First-principles data

Formula  Space group  System  Method  Remark  Volume [Å3/atom]  expt.
wurtzite cadmium selenide  -  +0.5% uniaxial strain along [0001]  DFT (LDA)  -  27.0  unstrained CdSe (P63mc): volume 28.05 Å³/atom (diffraction)
Sr2HfSnO6  Fm-3m, no. 225  -  DFT-PBEsol  -  13.6  -
ordered InP0.5As0.5  R3m, no. 160  -  PET-OMat-S (machine-learned potential)  -  28.0  -
Ni3CuSn2  P-6m2, no. 187  -  AM05  -  13.7  -
rock-salt YN  Fm-3m  -  DFT (LDA)  -  14.0  volume 14.50 Å³/atom (diffraction)
tantalum mononitride  P63mc, no. 186  -  DFT-PBEsol  -  12.8  TaN (P6/mmm): volume 11.28 Å³/atom (diffraction)
TaNbCN  P4/mmm, no. 123  -1.2% biaxial strain in the (100) plane  PET-MAD-S 1.6 (machine-learned potential)  -  10.9  -
TiSiC2  P3m1, no. 156  -2% uniaxial strain along [0001]  MACE-MPA-0 (machine-learned potential)  -  11.8  -
arsenic  Pm-3m, no. 221  -  vdW-DF  -  22.8  As (R-3m): volume 21.30 Å³/atom (4 K, diffraction)
BaPbZrSnO6  F-43m, no. 216  -  DFT-PBEsol  -  14.1  -
YSc3O6  R3, no. 146  -  MACE-MPA-0 (machine-learned potential)  -  12.6  -
manganese dioxide  P42nm, no. 102  at 4 GPa  DFT-PBE  -  9.2  MnO2 (P42/mnm) at ambient pressure: volume 9.26 Å³/atom (diffraction)
Pb5Ge2Si5  P3m1, no. 156  at 2 GPa  DFT (LDA)  -  25.2  -
Sn2Al  I4/mmm, no. 139  -1.5% uniaxial strain along [110]  SevenNet-l3i5 (machine-learned potential)  -  24.2  -
molybdenum mononitride  C2/m, no. 12  -  r²SCAN+D3(BJ)  -  11.5  MoN (P63mc): volume 10.01 Å³/atom (diffraction)
Bi5AsSe3Te3  P3m1, no. 156  +3% biaxial strain in the (0001) plane  PBE+D3(BJ)  -  30.5  -
LiVS3  R3c  -  DFT-PBE  -  17.7  -
DyMn4Cu5Pb2  P4/mbm  -  DFT-PBE  -  16.4  -
MgGeO2  Cmc21, no. 36  -  rev-vdW-DF2  -  12.0  -
CdSi2  R-3m, no. 166  -  DFT-PBEsol  -  20.0  -
alpha-quartz SiO2  P3221  +1% biaxial strain in the (0001) plane  DFT-r2SCAN  -  12.9  unstrained SiO2 (P3121): volume 12.58 Å³/atom (diffraction)
thortveitite-type In2Ge2O7  C2/m  -  PET-OMat-S (machine-learned potential)  -  13.5  volume 12.73 Å³/atom (300 K, diffraction)
stannite-type CCdTS  -  -  DFT-r2SCAN  -  21.2  -
SrMg2FeH8  P-3m1  -  DFT-PBE  -  9.6  -
L12 MnZn3  -  -  SevenNet-l3i5 (machine-learned potential)  not the ground state  14.0  volume 14.38 Å³/atom (diffraction)
InAl2BP4  P3m1, no. 156  -0.75% uniaxial strain along [0001]  DFT-PBEsol  -  19.3  -
HfTi2MoSi8  Pm, no. 6  -  DFT-PBEsol  -  14.4  -
ordered Sc0.8In0.2N  R-3m, no. 166  -2% biaxial strain in the (0001) plane  MACE-MPA-0 (machine-learned potential)  -  11.5  -
thorium diantimonide  P4/nmm, no. 129  -0.75% biaxial strain in the (110) plane  PET-OMat-S (machine-learned potential)  -  29.5  unstrained ThSb2 (P4/nmm): volume 28.97 Å³/atom (diffraction)
Y2BiO2  I4/mmm  -  PET-OMAD-S (machine-learned potential)  -  19.6  -
SnSi2  Fm-3m  -  MACE-MPA-0 (machine-learned potential)  -  22.4  -
SrPbTi2O6  P4/mmm, no. 123  -2.4% biaxial strain in the (001) plane  DFT-PBE  -  12.0  -